SbI3 (R-3): theory against experiment

### Density
| source | value | notes |
|---|---|---|
| HSE06+D3 | 5.39 g/cm³ | calculated |
| PBE | 4.23 g/cm³ | calculated |
| expt. | 4.93 g/cm³ | trigonal (red), AsI3 type, powder, 298 K, X-ray density |
| expt. | 4.921 g/cm³ | trigonal |
| expt. | 4.85 g/cm³ | - |
| expt. | 4.92 g/cm³ | rhombohedral, 298 K |

### Cohesive energy
| source | value | notes |
|---|---|---|
| PBE | 2.02 eV/atom | calculated |
| expt. | 1.73 eV per atom | heats of formation |

### Formation energy
| source | value | notes |
|---|---|---|
| HSE06+D3 | -0.332 eV/atom | calculated |
| PBE | -0.365 eV/atom | calculated |
| expt. | -100 kJ/mol, or -0.259 eV/atom | formation enthalpy, BiI3 type |
| expt. | -100.5 kJ/mol, or -0.2604 eV/atom | formation enthalpy, 298 K |

### Band gap
| source | value | notes |
|---|---|---|
| HSE06+D3 | 2.56 eV | calculated |
| PBE | 2.15 eV | calculated |
| expt. | 2.3 eV | - |
| expt. | 2.2 eV | - |
| expt. | 2.1 eV | single crystal, 295 K, optical absorption |

### Volume
| source | value | notes |
|---|---|---|
| PBE | 49.33 Å³/atom | calculated |
| HSE06+D3 | 38.67 Å³/atom | calculated |
| expt. | 42.20 Å³/atom | diffraction |